DFT results

formula	symmetry	case	functional	remark	result	measured
CsLiTa2O6	R3m	-	MACE-MPA-0 (machine-learned potential)	-	volume 13.8 Å³/atom	-
NbW2TiSe8	Pmm2	-	rev-vdW-DF2	-	volume 21.2 Å³/atom	-
MnSe2O6	P21/c	-	PBE+U	-	volume 14.7 Å³/atom	-
AgFeTiO4	Imma	-	PBE+U	-	volume 12.2 Å³/atom	-
Pb3Se2Te	Immm	-	GLLB-SC	-	directionally averaged hole effective mass (harmonic mean) 0.154 m0	-
Pt2Ge	P6_3/mmc	keeping the Ni2Ge lattice	GGA-PBEsol	-	calculated band gap E_g 0.00 eV	-
CrPdOSe	Pm	uniaxial ε_[001] = +1.6%, ε_⊥ = 0	LDA	-	N(E) within ~0.4 eV of E_F 0.662 states/eV per atom; maximum site-projected spin moment 1.761 μB; energy difference ΔE with respect to the unstrained lattice 3.847 meV/atom; axial stress under uniaxial loading (tensile positive) 5.704 GPa	-
LaCo2As2	I4/mmm	-	PET-OMat-S (machine-learned potential)	-	formation energy per atom -0.75 eV per atom	-
PtSeTe	P3m1	at p = 0.5 GPa	PBE+D3(BJ)	-	N(E) within ~0.2 eV of E_F 0.338 states/eV per atom; average Fermi velocity 5.246 10⁵ m/s	-
TaVS8	P422	-	PET-OMat-S (machine-learned potential)	-	formation energy per atom -0.48 eV per atom	-
Pd2Ag	Cmcm	at 8 GPa	GGA-PBE	-	N(E) within ~0.2 eV of E_F 0.903 states/eV per atom	-
MgBi2HfO6	R3	-	LDA	doubtful	directionally averaged hole effective mass (harmonic mean) 2.262 m0	-
Lu2MnAl	Pbcm	-	GGA-PBE	-	unit cell dimension a 5.755 angstrom; length of lattice vector b 11.13 angstrom; lattice parameter c 5.362 angstrom	-
SrBPF10	P-62m	-	r²SCAN	-	calculated direct band gap 8.130 eV	-
CoNiGeSi	P21	-	LAK	-	N(E) within ~0.2 eV of E_F 0.430 states/eV per atom	-
CdBi2S4	-	two-dimensional crystal	HSEsol	-	electron affinity 4.99 eV	-
SnSi4C3Ge2	R3m	at p = 4 GPa	GFN1-xTB (tight binding)	-	volume 15.4 Å³/atom	-
ZrSeTe	-	two-dimensional crystal	GGA-PBEsol	doubtful	WF 4.92 eV	-
PbB2VO6	R-3	-	MACE-MPA-0 (machine-learned potential)	-	K_0 97 GPa	-
Pb2ZrTiO6 (lead zirconate titanate 50/50)	Amm2	-	GGA-PBE	-	unit cell dimension a 4.014 angstrom; length of lattice vector b 8.008 angstrom; lattice parameter c 8.929 angstrom; mass density 7.516 g cm⁻³; average nearest-neighbour interatomic distance 2.033 angstrom	-
demicheleite-(Cl) (bismuth thiochloride)	-	-	PBE+D3(BJ)	-	directionally averaged hole effective mass (harmonic mean) 0.757 m0	-
Mg2SiO4	P-3m1	-1% uniaxial strain along [0001]	HSE06@PBE	-	calculated band gap E_g 6.66 eV	unstrained Mg2SiO4 (forsterite, olivine, Pnma): band gap 8.8 eV (approximate)
Co3PdGeSi3	R3	-	PBE+rVV10L	doubtful: it includes the strain energy of another functional's geometry	formation energy per atom -0.43 eV per atom	-
CaMnO3	Pnma	spins ferromagnetic	GGA-PBE	-	maximum site-projected spin moment 2.694 μB	CaMnO3 (Pnma): ordered moment 2.6 μB (for Mn)
MnZnO2	P3m1	spins antiparallel between neighbouring (10-10) planes	PBE+U	-	maximum site-projected spin moment 4.403 μB	-
SiC7	P-43m	-	GW (G₀W₀@PBEsol)	-	calculated direct band gap 3.960 eV	-
PbSe	-	sheet, +1% biaxial strain in its plane	MACE-MPA-0 (machine-learned potential)	-	energy difference ΔE with respect to the unstrained lattice 2.053 meV/atom; average in-plane stress σ_2D (+ tensile, − compressive) 0.657 N/m	-
Mg6ZnO7	R-3m	(11-20) in-plane biaxial strain of +1%	PET-OMAD-S+D3(BJ) (machine-learned potential)	-	energy difference ΔE with respect to the unstrained lattice 2.255 meV/atom; mean in-plane stress (negative in compression) 3.918 GPa	-
In3Cu5O4	C2	(100) in-plane biaxial strain of +2.25%	GGA-PBE	-	energy difference ΔE with respect to the unstrained lattice 1.251 meV/atom; mean in-plane stress (negative in compression) 0.690 GPa	-
SrTiO3 (strontium titanium trioxide)	P4mm	-	GW (G₀W₀@LDA)	-	calculated direct band gap 3.909 eV	SrTiO3 (cubic perovskite, Pm-3m): smallest direct gap 3.75 eV
1T-palladium ditelluride	-	at p = 8 GPa	PET-MAD-S 1.6 (machine-learned potential)	without LO-TO splitting	highest Γ-point phonon frequency 197 cm^-1	-
HfZrSi2	Cmmm	-	GGA-PBEsol	doubtful: it includes the strain energy of another functional's geometry	formation energy per atom -0.60 eV per atom	-